{"formula": "copper(I) chromite (CuCrO₂)", "sg": "#63", "case": "uniaxially strained by +1.5% along [100]", "xc": "B3PW91", "largest local magnetic moment (spin contribution) [Bohr magnetons]": 2.828, "experiment": "CuCrO2 (R-3m): ordered moment = 2.8 μB (for Cr, give or take 0.2, the largest moment of an elliptical helix, at 5 K, by neutron diffraction, on a single crystal)"}
{"formula": "Li₂ReCl₆", "sg": "#148", "xc": "r2SCAN+rVV10", "largest local magnetic moment (spin contribution) [Bohr magnetons]": 2.493}
{"formula": "Ba₂RuGaO₆", "sg": "#225", "xc": "v2-sregTM", "remark": "not the ground state", "largest local magnetic moment (spin contribution) [Bohr magnetons]": 1.864}
{"formula": "DyAu₃Ga₂", "sg": "#191", "xc": "PBEsol+SOC", "largest local magnetic moment (spin contribution) [Bohr magnetons]": 4.395, "maximum absolute local orbital moment [Bohr magnetons]": 2.641}
{"formula": "Sr₂Mn₂OTe₂F₂", "sg": "#139", "case": "uniaxially strained by -1.5% along [110]", "xc": "EV93", "largest local magnetic moment (spin contribution) [Bohr magnetons]": 4.220}
{"formula": "CsGdO₂", "sg": "#194", "xc": "WC", "largest local magnetic moment (spin contribution) [Bohr magnetons]": 6.902}
{"formula": "monoclinic Gd2O3", "sg": "C2/m", "xc": "r²SCAN", "largest local magnetic moment (spin contribution) [Bohr magnetons]": 6.917}
{"formula": "CoMnO3", "sg": "R3", "case": "on the lattice of CoNbO3", "xc": "HSE06", "largest local magnetic moment (spin contribution) [Bohr magnetons]": 3.009}